DFT results

At the r2SCAN+rVV10 level, fcc Cu shows a volume per atom of 11.4 Å³ per atom. Experimentally, it has a volume of 11.81 Å³/atom (diffraction). At the DFT (PBEsol) level, ordered Si₀.₅Ge₀.₅ in #8 (pressure: 0.5 GPa) shows a volume per atom of 21.3 Å³ per atom. According to DFT (PBEsol), HfSi₅C₅Sn in #156 has a volume per atom of 12.9 Å³ per atom. According to BKS (force field), alpha-quartz SiO2 in P3221 (+1.5% uniaxial strain along [0001]) has a volume per atom of 12.9 Å³ per atom. Experimentally, unstrained SiO2 (P3221) has a volume of 12.57 Å³/atom (diffraction). At the DFT (PBE) level, GeSn₅O₆ in #8 shows a volume per atom of 18.3 Å³ per atom. According to PET-OMat-S (machine-learned potential), potarite (PdHg) has a volume per atom of 18.1 Å³ per atom. Experimentally, it has a volume of 16.91 Å³/atom (diffraction). According to DFT (PBEsol), TaC in #194 has a volume per atom of 12.9 Å³ per atom. Measurements on TaC (Fm-3m) find a volume of 11.04 Å³/atom (diffraction). According to PBE+U, Ca₃YCrO₆ in #167 has a volume per atom of 13.0 Å³ per atom. According to PET-MAD-S 1.6 (machine-learned potential), ordered Hf₀.₅Zr₀.₅S₂ in #115 has a volume per atom of 20.9 Å³ per atom. At the r2SCAN meta-GGA level, AuBi₂ in #225 shows a volume per atom of 28.9 Å³ per atom. According to PBE+D3(BJ), ordered Hf₀.₇₅Zr₀.₂₅S₂ in #12 ((100) biaxial strain, ε = +1.5%) has a volume per atom of 22.1 Å³ per atom. According to rev-vdW-DF2, GeSe in P63mc has a volume per atom of 28.6 Å³ per atom. Experimentally, GeSe (Pnma) has a volume of 22.91 Å³/atom (diffraction). According to DFT (PBEsol), MgZn2-type ScFe₂ ((101̄0) biaxial strain, ε = -2%) has a volume per atom of 13.0 Å³ per atom. In the lab, unstrained ScFe2 (Fd-3m) shows a volume of 14.53 Å³/atom (diffraction). At the DFT (PBEsol) level, MgZnO2 in R3m shows a volume per atom of 11.9 Å³ per atom. According to AM05, Nb₃Sb in #223 ((001) biaxial strain, ε = -1.2%) has a volume per atom of 17.8 Å³ per atom. As measured, unstrained Nb3Sb (Pm-3n) has a volume of 18.19 Å³/atom (diffraction). According to DFT (PBE), InBP₂ in #160 ((0001) biaxial strain, ε = -1%) has a volume per atom of 18.2 Å³ per atom.